DFT results

## Cu3Ni in Pm-3m, Mn substituting for Cu, 4.17% Mn
PBEsol results
lattice parameter a: 3.542 Å
mean dopant-site bond length (CN = 12): 2.512 Å
lattice volume change on a per-atom basis: 0.482 %

## SiGe in P3m1, trigonal, Al_Si center (site 3 of 8), 1 in 24
PBEsol results
lattice parameter a: 3.922 Å
cell length c: 25.83 Å
mean dopant-site bond length (CN = 4): 2.456 Å
lattice volume change on a per-atom basis: 0.447 %

## W₃MoSi₈ in C2/m, monoclinic, Ga_Si center (site 1 of 3), 1 in 24
PBE results
lattice parameter a: 9.127 Å
length of lattice vector b: 9.125 Å
cell length c: 4.564 Å
mean dopant-site bond length (CN = 10): 2.659 Å
lattice volume change on a per-atom basis: 0.492 %

## TaNbO₅ in Pm, monoclinic, Mo_Ta center, 1 in 4
PBEsol results
lattice parameter a: 3.822 Å
length of lattice vector b: 3.847 Å
cell length c: 6.778 Å
mean dopant-site bond length (CN = 6): 1.941 Å
lattice volume change on a per-atom basis: -0.788 %

## GeSi₇ in P4̄3m, cubic
PBEsol results
lattice parameter a: 5.468 Å

## In₅AlP₆ in P4̄m2, tetragonal
PBEsol results
lattice parameter a: 4.109 Å
cell length c: 17.40 Å

## MnP-type NiGe
PBEsol results
lattice parameter a: 5.323 Å
length of lattice vector b: 3.427 Å
cell length c: 5.741 Å
D_calc: 8.330 g/cc
average nearest-neighbor distance: 2.323 Å
shortest interatomic distance: 2.323 Å
measured: a = 5.381, b = 3.428, c = 5.811 Å (diffraction, on the paper's own axes)

## Zr₂TaC₃ in P3̄m1, trigonal
r2SCAN results
lattice parameter a: 3.265 Å
cell length c: 8.032 Å
D_calc: 8.946 g/cc
average nearest-neighbor distance: 2.292 Å
shortest interatomic distance: 2.258 Å

## CdHgS₂ in Cm, monoclinic, Bi_Cd center (site 2 of 2), 12.5% Bi
PBEsol results
lattice parameter a: 15.46 Å
length of lattice vector b: 4.181 Å
cell length c: 7.213 Å
mean dopant-site bond length (CN = 4): 2.709 Å
lattice volume change on a per-atom basis: 2.612 %

## calcite-type NiCO₃
PBE results
remark: not the ground state
lattice parameter a: 4.639 Å
cell length c: 14.86 Å
measured: a = 4.598, c = 14.723 Å (calcite type, 299 K, X-ray diffraction)

## fluorite-type NbH2 in Fm-3m, F substituting for H, 1 in 16
r2SCAN results
lattice parameter a: 4.617 Å
mean dopant-site bond length (CN = 4): 2.221 Å
lattice volume change on a per-atom basis: 4.856 %

## Ti₅CN₄ in Immm, orthorhombic
PBE results
lattice parameter a: 3.014 Å
length of lattice vector b: 4.259 Å
cell length c: 15.09 Å
D_calc: 5.269 g/cc
average nearest-neighbor distance: 2.124 Å
shortest interatomic distance: 2.123 Å

## RbLaO2 in R-3m, N substituting for O, 1 in 14
PBE results
lattice parameter a: 3.768 Å
cell length c: 19.82 Å
mean dopant-site bond length (CN = 3): 2.589 Å
lattice volume change on a per-atom basis: 0.724 %

## Hf₂GeSiO₈ in I4̄m2, tetragonal
PBEsol results
lattice parameter a: 6.610 Å
cell length c: 6.098 Å

## PtNiCu₆ in P4/mmm, tetragonal, Fe_Pt center, 1 in 4
PBEsol results
lattice parameter a: 3.596 Å
cell length c: 7.188 Å
mean dopant-site bond length (CN = 12): 2.546 Å
lattice volume change on a per-atom basis: -0.847 %

## Mg₂Zn₃O₅ in R3m, rhombohedral, Ga_Zn center (site 3 of 3), 16.7% Ga
PBEsol results
lattice parameter a: 3.249 Å
cell length c: 39.54 Å
mean dopant-site bond length (CN = 4): 1.963 Å
lattice volume change on a per-atom basis: 1.498 %

## Sr₂RuNbO₆ in I4/m, tetragonal
PBEsol results
lattice parameter a: 5.577 Å
cell length c: 7.948 Å

## SnSiGe₂ in R3m, rhombohedral, In_Si center (site 2 of 2), 1 in 8
PBEsol results
lattice parameter a: 4.134 Å
cell length c: 40.83 Å
mean dopant-site bond length (CN = 4): 2.582 Å
lattice volume change on a per-atom basis: 1.531 %

## ZrSnS₂Se₂ in Pm, monoclinic
PBE+D3(BJ) results
lattice parameter a: 5.921 Å
length of lattice vector b: 3.695 Å
cell length c: 6.555 Å
D_calc: 5.003 g/cc
average nearest-neighbor distance: 2.582 Å
lattice parameter β (conventional cell): 91.41 °

## wurtzite ZnSe, As_Se center, 5.56% As
PBEsol results
lattice parameter a: 3.973 Å
cell length c: 6.536 Å
mean dopant-site bond length (CN = 4): 2.379 Å
lattice volume change on a per-atom basis: -0.141 %

## In₃GaP₃As in Cm, monoclinic, Zn_In center (site 2 of 3), 1 in 12
r2SCAN results
lattice parameter a: 15.22 Å
length of lattice vector b: 4.096 Å
cell length c: 7.101 Å
mean dopant-site bond length (CN = 4): 2.407 Å
lattice volume change on a per-atom basis: -1.669 %

## MgZnO₂ in P3m1, trigonal, N_O center (site 1 of 8), 1 in 24
PBE results
lattice parameter a: 3.297 Å
cell length c: 20.97 Å
mean dopant-site bond length (CN = 4): 2.021 Å
lattice volume change on a per-atom basis: 0.421 %

## CdHgSTe in R3m
PBEsol results
lattice parameter a: 4.372 Å
cell length c: 21.51 Å

## wurtzite GaN in P63mc
PBEsol results
lattice parameter a: 3.183 Å
cell length c: 5.186 Å
D_calc: 6.110 g/cc
average nearest-neighbor distance: 1.946 Å
shortest interatomic distance: 1.946 Å
measured: a = 3.189, c = 5.185 Å (hexagonal), density = 6.109 g/cm³ (hexagonal, single crystal)

## As₂Se₃ in C2/m, monoclinic
r2SCAN+D3(BJ) results
lattice parameter a: 13.62 Å
length of lattice vector b: 3.730 Å
cell length c: 9.472 Å
D_calc: 5.357 g/cc
average nearest-neighbor distance: 2.483 Å
lattice parameter β (conventional cell): 94.91 °
measured: a = 13.37, b = 3.73, c = 9.31 Å (powder, diffraction, on the paper's own axes); As2Se3 (amorphous, glass): density = 4.64 g/cm³

## fluorite-type SrCl₂ in Fm3̄m, cubic, Hg_Sr center, 1 in 16
PBEsol results
lattice parameter a: 6.909 Å
mean dopant-site bond length (CN = 8): 2.952 Å
lattice volume change on a per-atom basis: 0.059 %

## orthorhombic RuB₂, C_B center, 1 in 16
PBEsol results
lattice parameter a: 2.842 Å
length of lattice vector b: 4.612 Å
cell length c: 4.033 Å
mean dopant-site bond length (CN = 3): 1.683 Å
lattice volume change on a per-atom basis: -0.431 %

## SnPtS₄ in P3m1, trigonal, Ta_Sn center (site 1 of 2), 1 in 6
PBE+D3(BJ) results
lattice parameter a: 3.606 Å
cell length c: 21.72 Å
mean dopant-site bond length (CN = 6): 2.466 Å
lattice volume change on a per-atom basis: -0.383 %

## NbPt2Si3 in Pmc21, Ta substituting for Nb, 1 in 4
r2SCAN results
lattice parameter a: 3.554 Å
length of lattice vector b: 9.358 Å
cell length c: 5.518 Å
mean dopant-site bond length (CN = 10): 2.727 Å
lattice volume change on a per-atom basis: -0.107 %

## Cd₃Se₂Te in P3̄m1, trigonal, Bi_Te center, 1 in 4
r2SCAN results
lattice parameter a: 4.077 Å
cell length c: 10.34 Å
mean dopant-site bond length (CN = 6): 3.074 Å
lattice volume change on a per-atom basis: 0.409 %

## H₂Mg₂SiO₅ in Cm, monoclinic
PBEsol results
lattice parameter a: 9.885 Å
length of lattice vector b: 10.79 Å
cell length c: 5.043 Å

## NaCuO in I4/mmm, tetragonal
PBE results
lattice parameter a: 8.903 Å
cell length c: 4.746 Å
measured: a = 8.87, c = 4.67 Å (diffraction)